Task: estimate the r2SCAN result for KNCO (R3m) (remark: without LO-TO splitting).
Answer: top zone-centre optical mode 2234 cm-1

Task: estimate the HSE06 result for Pu2SOH2 (P-4m2) (remark: doubtful).
Answer: calculated bandgap energy 0.80 eV

Task: estimate the PBEsol result for Mn2CoPd9 (P4/mmm).
Answer: a-axis lattice constant 3.830 Å, c-axis lattice parameter 11.54 Å, crystal density 11.04 g/cm3 and mean nearest-neighbor separation 2.695 Å

Task: estimate the HSE06 result for RbTlSc2Se4 (P-6m2) (in the RbTlSc2S4 lattice).
Answer: calculated minimum vertical band gap 2.512 eV, arithmetic mean of the Voigt and Reuss shear moduli 35.77 GPa, Young's modulus (Voigt–Reuss–Hill average) 92.22 GPa, elastic stiffness coefficient c11 107.8 GPa, elastic stiffness coefficient c12 49.57 GPa and elastic stiffness coefficient c13 53.14 GPa

Task: estimate the PBEsol result for ZnGeF6 (P-31c).
Answer: E_f -2.40 eV/atom

Q: What does PBEsol give for BaVNiP2 (I-4m2) ((001) plane strained biaxially by +1%)?
A: The lattice strain Δd/d0 of the (001) planes is -0.991 %.

Task: estimate the PBEsol result for Cu2HgSiSeS2Te (Cm) (+3% [001] uniaxial strain).
Answer: V/N 21.8 Å^3/atom

Task: estimate the r²SCAN+rVV10 result for CO2 (Cmce) (at 2 GPa) (remark: doubtful).
Answer: calculated minimum vertical band gap 8.129 eV

Q: What does PBEsol give for IrPd2 (I4/mmm)?
A: The electronic DOS in a window of about ±0.2 eV centered on the Fermi energy is 1.718 states/eV per atom, the average Fermi velocity is 3.274 10⁵ m/s, the arithmetic mean of the Voigt and Reuss shear moduli is 98.67 GPa, the Young's modulus (Voigt–Reuss–Hill average) is 262.2 GPa, the elastic stiffness coefficient c11 is 402.6 GPa and the elastic stiffness coefficient c12 is 166.1 GPa.

Q: What does PBEsol give for KCuBi2O2Se2 (P-4m2)?
A: The lowest q = 0 optical phonon frequency ν_opt (minus sign if imaginary) is -106.7 cm-1.

Q: What does r2SCAN give for Ge6Se5Te (C2/m) (uniaxial strain ∥ [010]: +1%, transverse dimensions constant)?
A: The mean nearest-neighbor separation is 2.685 Å, the shortest Ge–neighbor distance in the first coordination shell is 2.625 Å and the maximum distance from Ge to its first-shell neighbors is 3.192 Å.

Experiment gives unstrained In2Te3 (F-43m) a volume of 35.18 Å³/atom (diffraction).
Q: What does r²SCAN+D3(BJ) give for Bi2Te3-type In2Te3 (+0.75% [11-20] uniaxial strain)?
A: The V/N is 30.9 Å^3/atom.